Calculated properties

## WZrTi2N2 (Amm2), on the lattice of HfZrTi2N2
DFT (PBE) results
density of states N(E) averaged over approximately EF ± 0.2 eV: 0.604 states/eV per atom

## CHfMo (#156)
revPBE results
density of states N(E) averaged over approximately EF ± 0.2 eV: 0.643 states/eV per atom
average Fermi velocity: 2.074 10⁵ m/s
intraband plasma frequency ωp (isotropic average): 2.138 eV
basal-plane Drude plasma energy ħω_p: 2.224 eV
Drude plasma energy ħω_p along the c axis: 1.954 eV
directionally averaged resistivity–mean free path product: 22.62 10⁻¹⁶ Ω m²

## CMoW (#156)
DFT (PBEsol) results
density of states N(E) averaged over approximately EF ± 0.2 eV: 0.474 states/eV per atom
average Fermi velocity: 6.438 10⁵ m/s
G_Hill: 164.7 GPa
polycrystalline Young's modulus (Hill): 420.7 GPa
elastic constant C11: 532.1 GPa
elastic constant C12: 149.6 GPa

## rutile-type ruthenium(IV) oxide, +3% biaxial (001) strain at constant perpendicular cell length
DFT-LDA results
density of states N(E) averaged over approximately EF ± 0.2 eV: 0.661 states/eV per atom
total energy per atom referenced to zero strain: 31.60 meV per atom
⟨σ∥⟩ (tension positive): 16.26 GPa

## aluminum, +1% uniaxial deformation along [110], cell otherwise fixed
revPBE results
density of states N(E) averaged over approximately EF ± 0.2 eV: 0.388 states/eV per atom
average Fermi velocity: 14.94 10⁵ m/s
intraband plasma frequency ωp (isotropic average): 12.44 eV
directionally averaged resistivity–mean free path product: 5.028 10⁻¹⁶ Ω m²
total energy per atom referenced to zero strain: 0.981 meV per atom
uniaxial stress σ (positive in tension): 1.599 GPa
observed: unstrained Al (Fm-3m): plasma energy 14.98 eV, product of resistivity and mean free path 7.6 10⁻¹⁶ Ω m² (single crystal, by Fuchs' model, residual resistivity against thickness)

## ruthenium metal, at 6 GPa
DFT (PBE) results
density of states N(E) averaged over approximately EF ± 0.2 eV: 0.692 states/eV per atom
average Fermi velocity: 7.652 10⁵ m/s

## Pt (Fm-3m)
r2SCAN meta-GGA results
density of states N(E) averaged over approximately EF ± 0.2 eV: 1.736 states/eV per atom
average Fermi velocity: 4.389 10⁵ m/s
G_Hill: 48.55 GPa
polycrystalline Young's modulus (Hill): 137.5 GPa
elastic constant C11: 329.7 GPa
elastic constant C12: 245.2 GPa
observed: shear modulus 60.9 GPa (annealed), Young's modulus 167 GPa (293 K), C11 346.7 GPa (cubic, single crystal), C12 245.8 GPa (single crystal, 300 K, inelastic X-ray scattering)

## elemental silver
DFT (PBEsol) results
density of states N(E) averaged over approximately EF ± 0.2 eV: 0.263 states/eV per atom
average Fermi velocity: 14.19 10⁵ m/s
intraband plasma frequency ωp (isotropic average): 9.207 eV
directionally averaged resistivity–mean free path product: 8.336 10⁻¹⁶ Ω m²
observed: plasma energy 9 eV (approximate, Drude plasma energy)